Experimentally, TiTe2 (P-3m1) has a volume of 26.76 Å³/atom (diffraction). When cubic titanium ditelluride in Fd-3m, No. 227 is calculated with MS0, the volume is 28.3 Å^3/atom.

We ran SG4 on hexagonal ordered ScTe0.5Se0.5 in P-6m2, No. 187 (+4.5% uniaxial strain parallel to [0001]) and found that its volume is 22.1 Å^3/atom.

When TiFeIrGa in F-43m is calculated with hybrid DFT (HSE06), the volume is 13.2 Å^3/atom.

When tetragonal MgTiCuIn in P4mm, No. 99 is calculated with hybrid DFT (HSE06), the volume is 17.7 Å^3/atom.